First-principles data

formula, symmetry, case, method, remark, result, observed
Ga3B2As5, Imm2, "neutral Li interstitial, 70-atom cell", r2SCAN+D3(BJ)-ATM, -, calculated largest gap near EF 0.851 eV; calculated gap between the highest occupied and lowest unoccupied levels 0.000 eV, -
(11-20)-oriented Al2 C2 Nb3 Zr1 surface, P3m1, 7.8 Å film, DFT-LDA, -, calculated E_gap 0.0 eV, -
γ-CuMoO4, -, -, HSE06 hybrid DFT, doubtful: it includes the strain energy of another functional's geometry, ΔEf -1.5 eV/atom, -
In3Ga5P8, Amm2, -, HSE06 hybrid DFT, -, calculated largest gap near EF 1.974 eV; calculated gap between the highest occupied and lowest unoccupied levels 1.974 eV, -
SrPt3Ga4, P4/mmm, "Ni substituting for Pt (5-fold site), 8.33% Ni", BEEF-vdW, -, DOS within ~0.4 eV of EF 0.456 states/eV per atom, -
YScCu, P4/nmm, -, r2SCAN meta-GGA, -, DOS within ~0.4 eV of EF 1.076 states/eV per atom, -
Cd1 Mg1 O6 Zn4, -, "thin film exposing the (100) face, about 13 Å thick ({001} on the underlying tetragonal axes), with Ni for the outermost Zn", r2SCAN meta-GGA, -, net magnetization 0.3 μ_B/atom, -
(11-20)-oriented B2 W1 surface, R-3m, 6.0 Å film, r2SCAN+SOC, -, calculated E_gap 0.0 eV, "bulk B2 W1 (P63/mmc): band gap 0 eV (metallic, no gap)"